Simulation summary

[B3PW91] MgSc2GeO6 in #146: theoretical band gap = 6.51 eV
[HSEsol] Ag2CdGeSe3Te in #8, +1.6% biaxial strain in (010), no Poisson relaxation: theoretical band gap = 0.58 eV
[WC] GaAlBAs3 in #156, pressure: 7.5 GPa: theoretical band gap = 0.40 eV
[evGW@r2SCAN] magnesium titanium trioxide in #12: theoretical band gap = 7.45 eV [experimental value: MgTiO3 (geikielite, R-3): band gap 3.7 eV]
[PBEsol+D3(BJ)] Na3Li3TePo2 in #44: theoretical band gap = 1.97 eV
[GW (G₀W₀@HSE06)] Ba2Sc2Ag2S4TeSe in Amm2: theoretical band gap = 1.91 eV
[DD-r2SCANH] ordered Cd0.25Zn0.75S in #38, in the unit cell of MgZn3S4: theoretical band gap = 3.51 eV [experimental value: Cd0.25Zn0.75S (alloy, P63mc): band gap 3.2 eV (film, optical absorption)]
[r2SCAN-L] TaRhNiCu in #119: theoretical band gap = 0.00 eV
[evGW0@r2SCAN] BeCd2Te3 in P3m1: theoretical band gap = 2.17 eV
[HSE06] yttrium indate in #62, (010) biaxial strain, ε = +1.6%: theoretical band gap = 4.18 eV [experimental value: unstrained YInO3 (P63cm): band gap 3.8 eV (powder, diffuse reflectance edge)]
[PBEsol+SOC] Ag3Cd in #221, in the unit cell of Ag3In: theoretical band gap = 0.00 eV
[HSEsol] beta-HgS in F-43m: theoretical band gap = 0.33 eV [experimental value: HgS (F-43m): optical gap 0.54 eV (film, absorption edge from transmission and reflection)]